| Crystal | Symmetry | Case | Theory | Remark | Result | experiment |
|---|---|---|---|---|---|---|
| cubic LuAu5 | No. 216 | - | HSE06 | - | average DOS within approximately ±0.2 eV of the Fermi level 0.514 states/eV per atom; Hill shear modulus 15.49 GPa; E_VRH 44.65 GPa; C11 142.3 GPa; C12 119.5 GPa; C44 19.06 GPa | - |
| In3Al2As5 | R3m | +4.5% uniaxial strain along [0001], other dimensions held | GGA-PBEsol | without LO-TO splitting | highest Γ-point phonon frequency 331 cm⁻¹ | - |
| CsRbCaFI3 | Imm2 | - | LDA | - | volume per atom 36.1 Å3/atom | - |
| MoNi4 | I4/m | - | r²SCAN | - | lowest Γ-point phonon frequency excluding acoustic modes (imaginary reported as negative) 203.9 cm⁻¹ | - |
| AgLaSn | I4/mmm | - | GGA-PBEsol | doubtful: the average over energy may be far from the value at the Fermi level itself, and can even change the other way | average DOS within approximately ±0.2 eV of the Fermi level 1.074 states/eV per atom | - |
| Mn3Co4Ge | I4/mmm | +1.6% biaxial strain in the (100) plane | r²SCAN | - | volume per atom 11.7 Å3/atom | - |
| trigonal K3Ta2BiO9 | No. 164 | (0001) plane strained biaxially by +1.5% | HISS | - | calculated energy band gap 3.99 eV | - |
| Ba2In2O5 | I-42m | - | SevenNet-l3i5 (machine-learned potential) | - | C44 35.34 GPa; ν (Hill average) 0.345; polycrystalline longitudinal sound velocity 4.587 km/s; polycrystalline shear wave velocity 2.231 km/s; ΘD (elastic) 284.0 K | - |
| ScInN2 | R3m | - | LDA | - | formation energy -1.27 eV/atom | - |
| tetragonal LaTaAs | No. 129 | - | GGA-PBEsol | - | formation energy -0.76 eV/atom | - |
| monoclinic In6Al2P5As3 | No. 8 | - | GGA-PBEsol | - | directional harmonic mean hole mass ⟨1/mh*⟩⁻¹ 0.132 m₀ | - |
| rhombohedral AuSn2Sb | No. 166 | (0001) plane strained biaxially by +2% | PET-OMAD-S (machine-learned potential) | - | lowest Γ-point phonon frequency excluding acoustic modes (imaginary reported as negative) 65.41 cm⁻¹ | - |
| tetragonal HfZr3Zn2 | No. 99 | - | HSE06 | - | formation energy -0.19 eV/atom | - |
| orthorhombic Mg4CdSSe4 | No. 44 | - | vdW-DF2 | - | volume per atom 27.7 Å3/atom | - |
| tetragonal Ba2ScNaO4 | No. 123 | - | r2SCAN+D3(BJ)-ATM | without LO-TO splitting | highest Γ-point phonon frequency 540 cm⁻¹ | - |
| tetragonal Sr3Sc2O5S | No. 123 | - | GGA-PBEsol | - | Hill shear modulus 27.48 GPa; E_VRH 74.95 GPa; C11 179.9 GPa; C12 103.0 GPa; C13 50.69 GPa | - |
| monoclinic zirconium titanate | No. 5 | (001) plane strained biaxially by -3% | evGW0@PBEsol | - | calculated energy band gap 4.80 eV | unstrained ZrTiO4 (alloy, Pbcn): band gap 3.65 eV (diffuse reflectance at room temperature) |
| tetragonal Cu2Al3 | No. 139 | - | GGA-PBEsol | - | volume per atom 13.8 Å3/atom | - |
| rhombohedral Ca2ScNbO6 | No. 148 | - | r²SCAN | - | formation energy -3.40 eV/atom | - |
| tetragonal Cd4S3Se | No. 139 | uniaxially strained by +1% along [100] | HSE06 | - | volume per atom 21.1 Å3/atom | - |
| TiPdGe | P-62m | +3.6% biaxial strain in the (0001) plane | GGA-PBEsol | - | calculated energy band gap 0.00 eV | - |
| rhombohedral LiFeHf2O6 | No. 146 | with the lattice vectors of LiFeTi2O6 | GGA-PBEsol | - | lowest Γ-point phonon frequency excluding acoustic modes (imaginary reported as negative) 131.0 cm⁻¹ | - |
| cubic Ti4Pt4SiGe3 | No. 215 | - | PET-OMAD-S (machine-learned potential) | - | polycrystalline shear wave velocity 2.493 km/s; ΘD (elastic) 323.0 K | - |
| orthorhombic copper metasilicate | No. 51 | uniaxial [010] strain of +3%, laterally clamped | PBEsol+SOC | not the ground state | net magnetic moment μ 0.20 μ_B/atom | - |